Within PET-OMAD-S (machine-learned potential), ZrPtSi2 (Pmc21) (+2% uniaxial strain along [010], other dimensions held) is found to have an energy relative to the unstrained cell of 5.615 meV/atom and a uniaxial stress, positive in tension of 5.429 GPa.
nickel monoaluminide (#12) (+1% biaxial strain in the (010) plane) was studied in DFT (r2SCAN), where its lattice constant a equals 11.22 Å, its lattice constant b equals 2.680 Å, its lattice constant c equals 5.096 Å, its density equals 5.771 g/cm³, its mean distance to the nearest neighbour equals 2.453 Å and its shortest distance from Ni to its first shell of neighbours equals 2.446 Å. Experimentally, unstrained NiAl (B2, Pm-3m) has a density of 5.9 g/cm³.
Within DFT (PBE), Al2B2N3P (Cm) (remark: doubtful) is found to have a hole mass (harmonic mean over directions) of 0.457 m_e.
Within DFT (LDA), Mg$_5$Pb intermetallic (#155) is found to have a density of states within about 0.2 eV of the Fermi level of 0.432 states/eV per atom.
Sr$_2$NbGaO$_6$ (strontium niobium gallium oxide) (#225) was studied in LDA (VWN), where its computed band gap equals 3.28 eV. In experiments on Sr2NbGaO6 (I4/m), the band gap is 3.8 eV (powder, diffuse reflectance).
Within DFT (r2SCAN), SrAl$_2$TiO$_6$ (strontium aluminum titanium oxide) (#155) (at 7.5 GPa) is found to have a volume of 9.7 Å³ per atom.
Within rSCAN, a sheet of MoSeTe (-0.75% biaxial strain in its plane) (remark: doubtful) is found to have an ionization potential of 5.03 eV.
Within DFT (PBEsol), Fe$_2$GaN$_3$ (iron gallium nitride) (#44) (+1.2% biaxial strain in the (100) plane) is found to have a volume of 10.2 Å³ per atom.
Within DFT (PBE), rhombohedral BTO (at 10 GPa) is found to have a computed band gap of 2.07 eV. When BaTiO3 (tetragonal perovskite) at ambient pressure is measured, the band gap is 3.2 eV (approximate value).
Pb$_2$AlTaO$_6$ (lead aluminum tantalum oxide) (#123) was studied in MACE-MPA-0 (machine-learned potential), where its formation energy equals -2.35 eV per atom.
ScCd$_2$ intermetallic (#227) was studied in PET-MAD-S 1.6 (machine-learned potential), where its volume equals 21.9 Å³ per atom.
niobium diantimonide (#12) (-1.2% biaxial strain in the (010) plane) was studied in PET-OMAD-S (machine-learned potential), where its energy relative to the unstrained cell equals 3.983 meV/atom and its mean in-plane stress, positive in tension equals -2.437 GPa.